BaGa2MoS6 (space group P21) by DFT (r2SCAN) => formation energy per atom -1.23 eV/atom
BaSr2MoSe6 (space group I41/acd) by DFT (r2SCAN) => D$_{calc}$ 4.66 g cm⁻³, energy above the lowest-energy combination of other phases 148 meV/atom, crystal binding energy relative to isolated atoms 4.16 eV/atom
monoclinic Li$_{2}$Pb$_{2}$S$_{3}$ (space group C2/m, monoclinic) by HSE06, with r²SCAN's spin-orbit correction => calculated cell absorber E$_{g}$ 1.18 eV
triclinic FMoO$_{5}$V (space group P1, triclinic) by r²SCAN+rVV10 => modulus of rigidity (G) 46.3 GPa, E-modulus 111 GPa
triclinic NbPSeTe$_{3}$ (space group P1, triclinic) by r²SCAN+rVV10 => D$_{calc}$ 6.33 g cm⁻³, energy above the lowest-energy combination of other phases 79 meV/atom, crystal binding energy relative to isolated atoms 3.79 eV/atom, total DOS at the Fermi energy 0.23 per eV per atom
KVO3 (space group Pbcm) by hybrid DFT (HSE06) => calculated band gap 4.62 eV; vs measured: band gap 3.1 eV (powder, 295 K, diffuse reflectance)
BaCo2NbN3 (space group P21/c) by hybrid DFT (HSE06) => calculated band gap 0.95 eV
tetragonal B$_{4}$BaC$_{4}$Ca(001) surface (space group P4/nbm, tetragonal) by DFT (r2SCAN) (remark: may be polar) => γ$_{surf}$ 1.54 J/m2
antifluorite K$_{2}$O (space group Fm$\bar{3}$m, cubic) by DD-RSH-CAM => calculated band gap 5.06 eV
tetragonal As$_{2}$Mn$_{3}$Pt (space group I$\bar{4}$2d, tetragonal) by DFT (r2SCAN) => modulus of rigidity (G) 33 GPa, E-modulus 87 GPa
C40 Si$_{2}$V (space group P6$_{2}$22, hexagonal), spin polarisation off by DFT (r2SCAN) => calculated band gap 0.00 eV; vs measured: Si2V (P6222): band gap 0 eV (a metal, no gap)
orthorhombic GeNi$_{5}$Ti (space group Immm, orthorhombic) by DFT (r2SCAN) => D$_{calc}$ 8.63 g cm⁻³, energy above the lowest-energy combination of other phases 27 meV/atom, crystal binding energy relative to isolated atoms 4.91 eV/atom, total DOS at the Fermi energy 0.39 per eV per atom
monoclinic Cu$_{2}$HgRuSe$_{4}$ (space group P2/m, monoclinic) by r²SCAN+rVV10 => volume 19.5 Å³/atom
Ti2Pt3Ag (space group Pmm2) by DFT (r2SCAN) => magnetization M 0.00 Bohr magnetons per atom
Al4SiC2 (space group P3m1) by DFT (r2SCAN) => calculated band gap 0.00 eV
tetragonal Co$_{2}$FePd (space group P4/mmm, tetragonal) by DFT (r2SCAN) => site magnetic moment (max.) 2.99 Bohr magnetons, magnetisation μ$_{0M}$ 1.65 T, magnitude of the spin polarization at the Fermi level 60 %, energy gain of the FM state over the most stable alternative spin configuration 32 meV per magnetic atom